Simulation summary

With r2SCAN+U, we obtain for CuFeCrO3 [P2_1/m] a calculated minimum vertical gap between the valence and conduction bands of 1.88 eV.

With diffusion Monte Carlo on cohesion (with LDA's fixed nodes), we obtain for Cs2SiP2 [Ibam] a diffusion Monte Carlo cohesive energy of 3.20 eV atom⁻¹.

With r2SCAN+U, we obtain for TiV2O5 [Cc] an E(lowest non-altermagnetic order) − E(lowest altermagnetic order) of -12.0 meV per magnetic atom.

Calculations on SiO [Cmcm] with r2SCAN+rVV10 yield a B0 of 63 GPa.

With AFQMC on the volume (with the RPA's size correction), we obtain for WMo2N6 [R32] an AFQMC equilibrium volume of 9.38 Å³ per atom, a volume correction ΔV/V from AFQMC of -1.0 % and an AFQMC bulk modulus of 351 GPa.

Calculations on SrSc2O2 [P4/mmm] with r²SCAN yield a maximum local magnetic moment of 0.09 μB, a saturation magnetisation μ_0M_s of 0.00 T, a magnitude of the spin polarisation of the Fermi-level density of states of 2 % and a lowest energy among non-FM spin configurations, referenced to FM of 195 meV per magnetic atom.

With r²SCAN, we obtain for Mo4Fe3Si5 [Amm2] a formation energy from the elements of -0.30 eV atom⁻¹.

With r2SCAN+U, we obtain for KLaFe12O20 [F23] a net magnetic moment μ of 0.00 μB/atom.

With PBEsol, we obtain for Nb4Fe7Sn [P-3m1] (remark: the magnetic order is undecided) a maximum local magnetic moment of 1.48 μB, a saturation magnetisation μ_0M_s of 0.40 T, a magnitude of the spin polarisation of the Fermi-level density of states of 16 % and a lowest energy among non-FM spin configurations, referenced to FM of -6 meV per magnetic atom.

Calculations on CaVC [Cmme] with r²SCAN yield a formation energy from the elements of -0.34 eV atom⁻¹.

Calculations on NiZrSnO6 [P321] with r2SCAN+U+rVV10 yield a crystallographic density Dx of 6.14 g/cc and a formation energy with respect to competing phases of 136 meV/atom.

Calculations on orthorhombic CoTe2 [Pnnm] with r²SCAN yield a mean atomic volume of 22.4 Å³ per atom. Experimentally, CoTe2 (Pnnm) has a volume of 21.60 Å³/atom (diffraction).

Calculations on chalcopyrite BeCN2 with derived from r2SCAN and from AFQMC on cohesion (with the RPA's size correction) yield an AFQMC cohesive energy density of 0.930 eV/Å³.

With r²SCAN, we obtain for MnSe2 [Pnnm] a crystallographic density Dx of 5.28 g/cc, a formation energy with respect to competing phases of 75 meV/atom and a cohesion energy of 3.36 eV atom⁻¹.

With r2SCAN+U, we obtain for Mn2VWO6 [P1] a shear modulus G of 76 GPa and a Young's modulus E of 200 GPa.

With SCAN, we obtain for CsAlSe2 [C2/c] a formation energy from the elements of -1.37 eV atom⁻¹.

Calculations on YRu3P4 [P2_1/c] with r2SCAN+rVV10 yield a crystallographic density Dx of 7.06 g/cc, a formation energy with respect to competing phases of 84 meV/atom, a cohesion energy of 5.72 eV atom⁻¹ and an electronic DOS g(EF) of 0.31 per eV per atom.

Calculations on Na2Cd2OTe2 [P6_3/mmc] with r²SCAN yield a mean atomic volume of 26.4 Å³ per atom.

Calculations on Ca3Hf2Ge [P4/nmm] with r²SCAN yield a formation energy from the elements of -0.09 eV atom⁻¹.

Calculations on Ba2Nd2Cu2Ti2O11 [P4/mmm] with r²SCAN (remark: 4f moments left out) yield a maximum local magnetic moment of 0.51 μB, a saturation magnetisation μ_0M_s of 0.00 T and a lowest energy among non-FM spin configurations, referenced to FM of -70 meV per magnetic atom.

Calculations on SrMn(CO3)2 [P2_1/c] with r2SCAN+U yield a formation energy from the elements of -2.16 eV atom⁻¹.

With r²SCAN, we obtain for Cs5AuSn4(100) surface [I-4] (remark: perhaps lowered by a distortion) a specific surface energy of 0.23 J/m2.

With r2SCAN+rVV10, we obtain for Ti2Ni4P3 [Pm] a mean atomic volume of 11.9 Å³ per atom.

With r²SCAN, we obtain for Ca3NbO5 [P2_1/c] a formation energy from the elements of -3.08 eV atom⁻¹.

Calculations on Mg3RuO5 [P-1] with r²SCAN yield a calculated E_gap of 0.50 eV.

Calculations on ZnV3O7 [Pnma] with PBEsol+DMFT at 600 K, paramagnetic yield a highest DMFT-calculated instantaneous local moment along the quantization axis of 1.60 μB, a largest dynamically screened local magnetic moment along a single axis in the paramagnetic phase (DMFT) of 1.01 μB and a paramagnetic DFT+DMFT gap of 1.0 eV.

Calculations on Cs12BaI14 [R-3] with r²SCAN yield a formation energy from the elements of -1.80 eV atom⁻¹.

With r²SCAN, we obtain for Sr2NiGa5Si [Pmma] a formation energy from the elements of -0.49 eV atom⁻¹.

With r²SCAN, we obtain for CuGa3O6 [Cm] a formation energy from the elements of -1.68 eV atom⁻¹.

Calculations on AuGaZrO4 [C2/c] with r²SCAN yield a crystallographic density Dx of 7.77 g/cc and a cohesion energy of 5.61 eV atom⁻¹.

With r2SCAN+U, we obtain for Li2Fe3O5 [C2/m] a formation energy from the elements of -1.83 eV atom⁻¹.

Calculations on Cu2PtRuO5 [P-1] with r²SCAN yield a formation energy with respect to competing phases of 44 meV/atom and an electronic DOS g(EF) of 0.15 per eV per atom.